A sheet of InGaSe2 (P-3m1) (4 layers) was studied in PBEsol+D3(BJ), where its calculated Eg equals 0.71 eV.

Within PBE0@PBE, C_N (site 4 of 4) in MgZnSi2N4 (P2_1, no. 4) (6.25% C substitution) (remark: doubtful) is found to have a calculated largest eigenvalue gap in the neighborhood of the Fermi level of 2.563 eV.

LuAuGe (P6_3mc, no. 186) was studied in r2SCAN (remark: doubtful), where its density of states within about 0.2 eV of the Fermi energy equals 0.113 states/eV per atom.

Within r2SCAN, Zn2TiSnO6 (R3, no. 146) (remark: doubtful: it includes the strain energy of another functional's geometry) is found to have a ZnTiO3–ZnSnO3 mixing energy (R3c endmembers as reference) of 12.50 meV atom⁻¹.

KRbCrF6 (F-43m, no. 216) was studied in HSE06, where its magnetic moment equals 0.22 Bohr magnetons per atom.

Within RPBE, Ag substituting for Hg (next to 4 S) in HgZnSTe (P3m1) (1 in 8) is found to have a calculated E_LUMO − E_HOMO of 0.000 eV.

A neutral C vacancy in TaMoC2 (P-6m2) (36-atom cell) was studied in PBEsol, where its average outward breathing displacement of the defect's nearest neighbours equals 0.033 angstrom and its maximum host-atom displacement Δr_max equals 0.036 angstrom.

S_As in chalcopyrite magnesium silicon arsenide (sublattice concentration 1/16) was studied in LDA (remark: doubtful: it includes the strain energy of another functional's geometry), where its energy of substitution equals -0.16 eV.

Within WC, Ni12AlGeSi2 (I4/mmm, no. 139) (remark: doubtful: it includes the strain energy of another functional's geometry) is found to have a Ni6GeSi–Ni6AlSi mixing energy (P4/mmm endmembers as reference) of 0.037 meV atom⁻¹.

Hf_Ti in HfGa2-type TiAl2 (sublattice concentration 1/8) was studied in PBEsol, where its density of states within about 0.4 eV of the Fermi energy equals 0.441 states/eV per atom.

Neutral V_Zr in Zr4H7O (P-43m, no. 215) (supercell of 24 atoms) was studied in PBE (remark: doubtful), where its density of states within about 0.4 eV of the Fermi energy equals 0.256 states/eV per atom.

monoclinic cupric fluoride (P2_1/c, no. 14) was studied in PET-MAD-S 1.6 (machine-learned potential), where its ΔHf equals -1.71 eV per atom. As measured, it has a formation enthalpy of -539.8 kJ/mol (298.15 K, HCl solution calorimetry).

Bi substituting for Sn in Si2GeSn (P-6m2) (1 in 8) was studied in PBEsol, where its density of states within about 0.4 eV of the Fermi energy equals 0.175 states/eV per atom.

The (010) surface plane of ZrTi3O8 (Cmmm, no. 65) (9.8 Å thick layer) was studied in LDA, where its specific surface energy equals 1.08 J/m2.

Within PBEsol, neutral V_Hf in HfZrN2 (P4/mmm, no. 123) (32-atom simulation cell, +1% equibiaxial strain parallel to (001)) is found to have an average outward breathing displacement of the defect's nearest neighbours of 0.078 angstrom and a maximum host-atom displacement Δr_max of 0.082 angstrom.

Within PET-OMat-S (machine-learned potential), HfTiVN3 (P3m1) is found to have a bulk modulus K of 238 GPa.